First-principles data

DFT-r2SCAN predicts that InGa4P3As2 (R3m) (uniaxial [11-20] strain of +0.5%) has a V/N of 22 A^3/atom.
DFT-r2SCAN predicts that In2SnTe3S2 (P1) has a V/N of 37 A^3/atom.
PET-OMAD-S (machine-learned potential) predicts that MgHgO2 (Pmmn) has a V/N of 12 A^3/atom.
DFT-HSE06 predicts that Ca2HgNBi (P4/mmm) has a V/N of 22 A^3/atom.
PET-OMAD-S (machine-learned potential) gives MgSnP2 (I-42d) a V/N of 25 A^3/atom.
PET-OMAD-S (machine-learned potential) predicts that K2Tl3InBr6 (C2) has a V/N of 35 A^3/atom.
DFT-r2SCAN gives Mo2W7 (P-3m1) a V/N of 16 A^3/atom.
DFT-HSE06 predicts that GeSi5C5Sn (P3m1) (+1.6% biaxial strain in the (0001) plane) has a V/N of 13 A^3/atom.
DFT-PBEsol predicts that Ca4BiTe2Br (I4/mmm) (2 GPa) has a V/N of 29 A^3/atom.
DFT (LDA) gives NiCuBi2 (P-3m1) a V/N of 19 A^3/atom.
HSEsol predicts that LaIrSiC (P4/nmm) has a V/N of 17 A^3/atom.
Experimentally, Cs2TeBr6 (Fm-3m) has a volume of 35.71 Å³/atom (diffraction). PET-MAD-S 1.6 (machine-learned potential) predicts that vacancy-ordered double perovskite Cs2TeBr6 (Fm-3m) has a V/N of 37 A^3/atom.